With HSE06+D3, we obtain for BiTaO4 in Pnna a computed direct gap E_g^dir of 4.59 eV. Experimentally, BiTaO4 (P-1) has a band gap of 2.77 eV (powder, UV-visible diffuse reflectance).

Calculations on chloropyromorphite (lead chloride phosphate) with PBE0 yield a lattice constant a of 10.109 Å and a c-axis length of 7.332 Å. Experimentally, it has a = 9.95, c = 7.32 Å (pyromorphite).